Simulation summary

Compound; Symmetry; System; measured; Theory; Result
Pt2Mo-type VNi2; Immm; -; a = 2.559, b = 3.549, c = 7.641 Å (diffraction, on the paper's own axes); DFT-PBEsol; "lattice parameter a 2.497 Å; cell parameter along the b axis 3.518 Å; lattice parameter c 7.505 Å; ρ 8.478 g/cm³; avg. NN distance r_NN 2.487 Å"
Ni2In3; P-3m1, No. 164; uniaxial [11-20] strain of +1.5%; unstrained Ni2In3 (P-3m1): a = 4.39 Å (experimental value quoted from a crystallographic compilation); DFT (r2SCAN); "lattice parameter a 4.376 Å; lattice parameter c 5.301 Å; ρ 8.637 g/cm³; avg. NN distance r_NN 2.625 Å; shortest Ni–neighbor distance in the first coordination shell 2.623 Å; distance from Ni to its farthest first-shell neighbor 2.969 Å"
Ag12InSn2; I4/m; -; -; DFT (r2SCAN); "lattice parameter a 6.629 Å; lattice parameter c 12.55 Å; ρ 9.912 g/cm³; avg. NN distance r_NN 2.927 Å"
Sr3NiSb2O9; P-3m1, No. 164; -; -; DFT (r2SCAN); "lattice parameter a 5.629 Å; lattice parameter c 6.945 Å; ρ 6.178 g/cm³; avg. NN distance r_NN 2.123 Å"
SeS2; R-3m, No. 166; -; -; r2SCAN+D3(BJ); "lattice parameter a 3.533 Å; lattice parameter c 17.73 Å; ρ 3.719 g/cm³; avg. NN distance r_NN 2.511 Å; closest interatomic contact involving selenium 2.511 Å"
FeCoB2; Amm2, No. 38; -; -; DFT-PBEsol; "lattice parameter a 3.001 Å; cell parameter along the b axis 2.831 Å; lattice parameter c 7.255 Å; ρ 7.351 g/cm³; avg. NN distance r_NN 1.959 Å; shortest Co–neighbor distance in the first coordination shell 2.083 Å"
Rb4TeSSe4; Cm, No. 8; +0.8% equibiaxial strain in (100); -; hybrid DFT (HSE06); "lattice parameter a 11.07 Å; cell parameter along the b axis 7.995 Å; lattice parameter c 8.194 Å; ρ 3.744 g/cm³; avg. NN distance r_NN 2.808 Å; shortest Te–neighbor distance in the first coordination shell 2.541 Å"
ZrTiPd2; P4/mmm; -1.5% biaxial strain in the (001) plane; -; DFT (r2SCAN); "lattice parameter a 3.055 Å; lattice parameter c 7.197 Å; ρ 8.701 g/cm³; avg. NN distance r_NN 2.736 Å; shortest Zr–neighbor distance in the first coordination shell 2.983 Å; distance from Zr to its farthest first-shell neighbor 3.055 Å"
Pb2CdSnTe4; R3m, No. 160; pressure: 1.5 GPa; -; hybrid DFT (HSE06); "lattice parameter a 4.465 Å; lattice parameter c 43.37 Å; ρ 7.692 g/cm³; avg. NN distance r_NN 3.121 Å; shortest Sn–neighbor distance in the first coordination shell 3.131 Å; distance from Sn to its farthest first-shell neighbor 3.143 Å"
C22H12N2O2S; P-1, No. 2; -; a = 7.175, b = 10.612, c = 10.682 Å (173.1 K, X-ray diffraction, on the paper's own axes); rVV10; "lattice parameter a 7.117 Å; cell parameter along the b axis 10.50 Å; lattice parameter c 10.60 Å; ρ 1.582 g/cm³; avg. NN distance r_NN 1.207 Å; shortest O–neighbor distance in the first coordination shell 1.456 Å"
C14H12O8S4; P-1, No. 2; -; a = 6.867, b = 7.878, c = 8.434 Å (single crystal, 100 K, single-crystal X-ray diffraction, on the paper's own axes); r2SCAN+D3(BJ); "lattice parameter a 6.838 Å; cell parameter along the b axis 7.753 Å; lattice parameter c 8.380 Å; ρ 1.729 g/cm³; avg. NN distance r_NN 1.249 Å; shortest S–neighbor distance in the first coordination shell 1.736 Å"
ZrSnTe4; Cmc21, No. 36; uniaxial [010] strain of +2.25%; -; HSE06+D3; "lattice parameter a 4.049 Å; cell parameter along the b axis 17.00 Å; lattice parameter c 11.33 Å; ρ 6.136 g/cm³; avg. NN distance r_NN 2.815 Å; shortest Te–neighbor distance in the first coordination shell 2.715 Å"
WSe2; P-6m2, No. 187; +1.5% equibiaxial strain in (0001); unstrained WSe2 (hexagonal, P63/mmc): density = 9.2 g/cm³ (298 K); HSE06+D3; "lattice parameter a 3.315 Å; lattice parameter c 20.18 Å; ρ 8.865 g/cm³; avg. NN distance r_NN 2.524 Å; shortest W–neighbor distance in the first coordination shell 2.524 Å; distance from W to its farthest first-shell neighbor 2.524 Å"
Zn3HgSe4; Pmm2, No. 25; ordered variant in Pmm2; -; hybrid DFT (HSE06); "lattice parameter a 4.099 Å; cell parameter along the b axis 8.228 Å; lattice parameter c 5.827 Å; ρ 6.021 g/cm³; avg. NN distance r_NN 2.492 Å"
Mg2SiO4; P-3m1, No. 164; uniaxial [1-100] strain of -2.25%; unstrained Mg2SiO4 (olivine, Pnma): density = 3.22 g/cm³; DFT (r2SCAN); "lattice parameter a 5.840 Å; lattice parameter c 4.786 Å; ρ 3.255 g/cm³; avg. NN distance r_NN 1.760 Å; shortest O–neighbor distance in the first coordination shell 1.615 Å; distance from O to its farthest first-shell neighbor 1.655 Å"
C2F4; P21/c, No. 14; -; -; HSE06+D3; "lattice parameter a 4.474 Å; cell parameter along the b axis 6.224 Å; lattice parameter c 6.319 Å; ρ 2.148 g/cm³; avg. NN distance r_NN 1.318 Å; lattice angle β of the conventional cell 118.5 °"